First-principles data

crystal & symmetry & system & functional & remark & volume per atom [A^3/atom] & experimental value \\
\hline
WMoSi2C4 & P3m1 & P3m1 order with 40% unlike pairs & SevenNet-l3i5 (machine-learned potential) & - & 11.6 & - \\
ZrSiC2 & P6_3mc, #186 & - & DFT (PBE) & - & 13.5 & - \\
ordered Sn0.2Ge0.8Se0.2Te0.8 & Cm, #8 & - & DFT-LDA & - & 26.1 & - \\
InAg3O2 & Cmme & at 2 GPa & PET-OMat-S (machine-learned potential) & doubtful: it relaxed to a cell whose proportions differ from the given one's by over 8% & 18.8 & - \\
ordered W0.5Mo0.5S2 & Pm, #6 & (001) biaxial strain, ε = +1% & GFN1-xTB (tight binding) & - & 17.5 & - \\
karrooite (magnesium dititanate) & - & - & DFT (PBEsol) & - & 11.3 & volume 11.37 Å³/atom (diffraction) \\
Pt2CdSe3 & P-3m1, #164 & - & DFT-LDA & - & 20.0 & - \\
La2Mn2O3Se2 & I4/mmm & -3% uniaxial strain along [100] & MACE-MPA-0 (machine-learned potential) & - & 18.6 & - \\
AuIn2Sb2 & C2/c & - & DFT (PBE) & - & 26.4 & - \\
Sn3Sb2 & Pn-3m, #224 & (001) biaxial strain, ε = -1% & PET-OMat-S (machine-learned potential) & - & 36.2 & - \\
γ-magnesium hydride & - & (001) biaxial strain, ε = -1% & DFT (PBE) & - & 9.9 & unstrained MgH2 (P42/mnm): volume 10.27 Å³/atom (diffraction) \\
ordered Zr0.25Ti0.75Si & Pmm2, #25 & - & DFT (PBE) & - & 15.8 & - \\